Computed values

monoclinic GaTlSe$_2$ (C2/c) / GGA-PBE (remark: it relaxed far from the starting structure) / lattice constant a: 11.037 Å / lattice constant b: 10.999 Å / lattice constant c: 16.053 Å / cell angle β: 99.52 degrees [experiment: a = 10.772, b = 10.771, c = 15.636 Å (monoclinic layered, literature crystal structure, on the paper's own axes)]
HgCl (mercury chloride) (I4/mmm), after r2SCAN+rVV10 structural relaxation / G0W0 and the Bethe-Salpeter equation, for the lowest exciton, which may be dark or indirect (remark: estimated for the indirect exciton, with the direct one at 3.96 eV) / calculated optical gap: 3.42 eV [experiment: band gap 3.5 eV]
wurtzite AlN (P63mc), on the r2SCAN structure / HISS / calculated least direct gap: 6.62 eV [experiment: band gap 6.2 eV (2H, 300 K)]
monoclinic CrCl$_3$ / PBE0 / lattice constant a: 6.027 Å / lattice constant b: 10.439 Å / lattice constant c: 6.961 Å / cell angle β: 105.89 degrees [experiment: a = 5.958, b = 10.333, c = 6.11 Å (powder X-ray diffraction with Si standard, on the paper's own axes)]
rock salt RbF / GGA-PBEsol / longitudinal speed of sound: 3.51 km/s / transverse speed of sound: 1.92 km/s / Debye temperature: 224 K [experiment: longitudinal speed of sound 3.42 km/s (rock salt, polycrystal), transverse speed of sound 1.82 km/s (rock salt, polycrystal), Debye temperature 212 K (NaCl structure, 298 K, from elastic constants)]
CuBaSF (P4/nmm), using the r²SCAN-relaxed structure / LAK / calculated least direct gap: 2.00 eV [experiment: band gap 3.2 eV (optical measurement)]
C15 Fe$_2$Zr (Fd-3m) / BLYP / net magnetic moment: 1.03 μB per atom [experiment: saturation moment per atom 1.07 μB (C15)]
ScSI (Pmmn) / LDA / volume: 27.4 Å³ per atom
cubic spinel In$_2$CdO$_4$ / revTPSS / lattice constant a: 9.237 Å [experiment: a = 9.167 Å (spinel)]
perovskite MnNaF$_3$ / LAK / spin moment of Mn: 4.24 μB
TeCl$_4$ (C2/c) / revTPSS (remark: it relaxed far from the starting structure) / lattice constant a: 20.144 Å / lattice constant b: 11.108 Å / lattice constant c: 18.306 Å / cell angle β: 116.29 degrees
CoSb2O6 (P42/mnm) / rVV10 (remark: in its own antiferromagnetic order) / net magnetic moment: 0.00 μB per atom